With DFT-HSE06, we obtain for GaZnCa2 [Fm-3m] a cell volume per atom of 25.0 Å³/atom. With DFT-PBEsol, we obtain for Pt2Mn [Immm] (remark: not the ground state) a cell volume per atom of 14.3 Å³/atom. Calculations on MgO2 [Pa-3] with DFT-PBEsol yield a cell volume per atom of 9.5 Å³/atom. With DFT-r2SCAN, we obtain for HgBeS2 [Cm] a cell volume per atom of 19.3 Å³/atom. Calculations on AlB2-type zirconium diboride [P6/mmm] with HSE12s yield a cell volume per atom of 10.1 Å³/atom. In experiments on ZrB2 (P6/mmm), the volume is 10.18 Å³/atom (diffraction). With r2SCAN+SOC, we obtain for NiPtPd8Bi2 [C2/m] (at 4.5 GPa) a cell volume per atom of 15.7 Å³/atom. With rVV10, we obtain for V2CSe2 [R-3m] a cell volume per atom of 15.6 Å³/atom. With vdW-DF3-opt2, we obtain for thortveitite-type yttrium disilicate (+0.75% (100) biaxial strain) a cell volume per atom of 13.2 Å³/atom. In experiments on unstrained Y2Si2O7 (C2/m), the volume is 12.91 Å³/atom (100 K, diffraction). With r2SCAN+rVV10, we obtain for Mg3Ge2ZnO6 [Pm] a cell volume per atom of 11.8 Å³/atom. With rVV10, we obtain for Ge4F4I3Br [Cm] a cell volume per atom of 24.9 Å³/atom. With CHGNet 0.3.0+D3(BJ) (machine-learned potential), we obtain for gamma-nitrogen (N) a cell volume per atom of 20.1 Å³/atom. With DFT-r2SCAN, we obtain for Ga2In2AsSb3 [Pmm2] a cell volume per atom of 30.3 Å³/atom. Calculations on Cd4SSeTe2 [R-3m] (under an applied pressure of 1.5 GPa) with PET-MAD-S 1.6 (machine-learned potential) yield a cell volume per atom of 24.2 Å³/atom. With r2SCAN+SOC, we obtain for Ag2SbTe [P-6m2] a cell volume per atom of 24.5 Å³/atom. With DFT-HSE06, we obtain for Sn2Mg2P3As [C2] (+2.25% (001) biaxial strain) a cell volume per atom of 26.2 Å³/atom. With PET-OMat-S (machine-learned potential), we obtain for ordered Hf0.25Ti0.75N [Pm-3m] a cell volume per atom of 10.2 Å³/atom. With DFT-PBEsol, we obtain for Bi4CdSb4Se [R3m] (remark: doubtful: it relaxed to a cell whose proportions differ from the given one's by over 8%) a cell volume per atom of 37.9 Å³/atom. Calculations on SnSc2N [R-3m] with DFT-PBEsol yield a cell volume per atom of 16.6 Å³/atom. Calculations on Al2ScSr [Amm2] with DFT (LDA) yield a cell volume per atom of 23.7 Å³/atom. With DFT-PBEsol, we obtain for BeHg2TeSe2 [Cmc21] a cell volume per atom of 25.8 Å³/atom. Calculations on TiV2Rh9 [P-3m1] with DFT-PBEsol yield a cell volume per atom of 13.4 Å³/atom. Calculations on AlHf4N4 [I4/m] (at 8 GPa) with GAM yield a cell volume per atom of 12.0 Å³/atom. Calculations on MnN [P-62m] with DFT-PBEsol yield a cell volume per atom of 8.8 Å³/atom. With DFT-PBEsol, we obtain for Cu2Mg2La [I4/mmm] a cell volume per atom of 20.4 Å³/atom.